{"compound": "BaCaO6Ti2", "space_group": "#123", "system": "(001) plane strained biaxially by +1%", "method": "DFT (PBEsol)", "strain along the (001) plane normal [%]": -0.597}
{"compound": "LaTiTaO6", "space_group": "Pna21", "system": "-2.25% biaxial strain in the (001) plane", "method": "DFT (PBE)", "mean biaxial stress (tension positive) [GPa]": -7.170}
{"compound": "Ge8Si7C", "space_group": "Cm", "system": "at 2 GPa", "method": "DFT (LDA)", "cell length a [Å]": 12.49, "lattice parameter b [Å]": 3.777, "length of lattice vector c [Å]": 13.11, "ρ_calc [g/cc]": 4.307, "average nearest-neighbor distance ⟨dNN⟩ [Å]": 2.249, "distance from germanium to the closest atom in its first coordination shell [Å]": 2.023}
{"compound": "B2La4N5", "space_group": "#12", "method": "PET-OMat-S (machine-learned potential)", "enthalpy of formation [eV atom⁻¹]": -1.4}
{"compound": "GeO6Si2", "space_group": "#5", "method": "HSE06@PBE", "calculated E_gap [eV]": 6.3}
{"compound": "NbO4Ru", "space_group": "#65", "system": "(100) plane strained biaxially by +2.4%", "method": "MACE-MPA-0 (machine-learned potential)", "V/N [Å3/atom]": 12}
{"compound": "Co3FeMnNi3", "space_group": "#115", "method": "PET-OMat-S (machine-learned potential)", "remark": "without LO-TO splitting", "maximum zone-center phonon frequency (no LO-TO splitting) [cm⁻¹]": 281}
{"compound": "Al2GaInN4", "space_group": "#82", "system": "+2.4% [100] uniaxial strain, lateral dimensions fixed", "method": "PET-MAD-S 1.6 (machine-learned potential)", "strain-induced change in total energy [meV atom⁻¹]": 5.664, "σ_uniaxial (tensile > 0) [GPa]": 6.413}
{"compound": "BiLi2NbSe6", "space_group": "#148", "method": "AM05", "density of states N(E) averaged over approximately EF ± 0.2 eV [states/eV per atom]": 0.740}
{"compound": "inverse perovskite Ca3OPb", "measured": "volume = 22.77 Å³/atom (diffraction)", "method": "revTPSS", "V/N [Å3/atom]": 23}
{"compound": "F4KNaNi", "space_group": "#42", "system": "(110) plane strained biaxially by -1%", "method": "DFT (r2SCAN)", "cell length a [Å]": 5.517, "lattice parameter b [Å]": 5.624, "length of lattice vector c [Å]": 12.28, "ρ_calc [g/cc]": 3.431, "average nearest-neighbor distance ⟨dNN⟩ [Å]": 2.090, "distance from potassium to the closest atom in its first coordination shell [Å]": 2.421}
{"compound": "GeO8SiSn2", "space_group": "#47", "method": "DFT (r2SCAN)", "maximum distance from Sn to its first-shell neighbors [Å]": 2.054}
{"compound": "OPb", "space_group": "#129", "method": "rVV10", "G_VRH [GPa]": 12.51, "Young's modulus E in the Hill approximation [GPa]": 33.23, "stiffness matrix element C11 [GPa]": 66.56, "stiffness matrix element C12 [GPa]": 64.89, "stiffness matrix element C13 [GPa]": 19.41, "stiffness matrix element C33 [GPa]": 24.48}
{"compound": "N5Sc4Y", "space_group": "#71", "system": "(100) plane strained biaxially by -1%", "method": "DFT (PBE)", "maximum distance from Sc to its first-shell neighbors [Å]": 2.330, "strain along the (100) plane normal [%]": 0.471}
{"compound": "MoN2Ta", "space_group": "#12", "system": "-1.6% [010] uniaxial strain", "method": "PET-MAD-S 1.6 (machine-learned potential)", "V/N [Å3/atom]": 10}
{"compound": "RuCoPtSi6", "space_group": "Cmcm", "method": "DFT (PBE)", "density of states N(E) averaged over approximately EF ± 0.4 eV [states/eV per atom]": 0.372, "energy relative to the ordered I4mm structure [meV atom⁻¹]": -3.284}
{"compound": "Co2RhRu", "space_group": "#65", "system": "(001) plane strained biaxially by +0.8%", "method": "r2SCAN+rVV10", "remark": "doubtful", "strain-induced change in total energy [meV atom⁻¹]": 1.767, "mean biaxial stress (tension positive) [GPa]": 2.912}
{"compound": "Au2WS4", "space_group": "P-42m", "method": "HSE06@PBE", "calculated E_gap [eV]": 1.3}
{"compound": "AlB7N8", "space_group": "P-6m2", "system": "at 2 GPa", "method": "PBE+D3", "calculated E_gap [eV]": 2.3}
{"compound": "Ga3O6Sc", "space_group": "#148", "method": "GFN1-xTB (tight binding)", "polycrystalline transverse sound velocity [km/s]": 2.151, "Debye characteristic temperature from elastic data [K]": 334.5}
{"compound": "AlGeNd", "space_group": "#109", "method": "PET-OMat-S (machine-learned potential)", "enthalpy of formation [eV atom⁻¹]": -0.7}
{"compound": "WSSe", "space_group": "P-3m1", "measured": "WSSe (alloy, P63/mmc): optical gap = 1.77 eV (1 layer, micro-photoluminescence peak)", "method": "PBE0@PBE", "calculated min. direct gap [eV]": 2.910}
{"compound": "FeNi", "space_group": "#12", "system": "under biaxial strain of +1.5% in the (100) plane, other dimensions fixed", "measured": "unstrained Fe0.5Ni0.5 (alloy, Fm-3m): ordered moment = 2.6 μB (for Fe, neutron diffraction and magnetometry)", "method": "DFT (LDA)", "density of states N(E) averaged over approximately EF ± 0.2 eV [states/eV per atom]": 0.911, "average Fermi velocity [10⁵ m/s]": 2.931, "spin polarization near the Fermi level [%]": -63.13, "maximum local spin moment [Bohr magnetons]": 2.667}
{"compound": "Fe4As", "space_group": "Pm-3m", "method": "DFT (r2SCAN)", "V/N [Å3/atom]": 17}